{"compound": "Sr2SnPbSi", "space_group": "Pm", "system": "-2.4% isotropic strain within the (010) plane", "method": "r2SCAN meta-GGA", "volume [Å³ per atom]": 30.1}
{"compound": "KBO2 (potassium metaborate)", "space_group": "I-42d", "method": "r2SCAN meta-GGA", "volume [Å³ per atom]": 10.0, "measured": "KBO2 (R-3c): volume 14.37 Å³/atom (diffraction)"}
{"compound": "HfGe", "space_group": "Cmcm", "method": "vdW-DF-cx", "volume [Å³ per atom]": 18.1}
{"compound": "Cu2ZnSnS4 (CZTS)", "space_group": "I-42m", "method": "PET-OMat-S (machine-learned potential)", "volume [Å³ per atom]": 20.3, "measured": "Cu2ZnSnS4 (I-4): volume 20.02 Å³/atom (293 K, diffraction)"}
{"compound": "Ga4PAs2Sb", "space_group": "P-42m", "method": "GFN1-xTB (tight binding)", "volume [Å³ per atom]": 24.8}
{"compound": "Sr2Sc2O5", "space_group": "P4/mmm", "method": "B3LYP", "volume [Å³ per atom]": 14.9}
{"compound": "CsCuClBr", "space_group": "Cmcm", "method": "MACE-MPA-0 (machine-learned potential)", "volume [Å³ per atom]": 32.2}
{"compound": "B5N2P2As", "space_group": "I-4m2", "system": "at 5 GPa", "method": "PET-OMat-S (machine-learned potential)", "volume [Å³ per atom]": 9.5}